ZrNbRu (space group I4mm)
functional: HISS
remark: without LO-TO splitting
highest zone-center phonon: 287 cm-1

BiFeO3 (space group R-3c)
functional: BEEF-vdW
volume: 12 Å³/atom
expt.: BiFeO3 (R3c): volume 12.48 Å³/atom (diffraction)

Rb2GeClBr3 (space group Immm, #71)
functional: DFT (r2SCAN)
theoretical band gap: 1.4 eV

Cu2B2S3Se (space group C2, #5), +2% biaxial strain in the (001) plane, other dimensions held
functional: DFT (r2SCAN)
energy relative to the unstrained cell: 9.613 meV/atom
mean in-plane stress, positive in tension: 5.004 GPa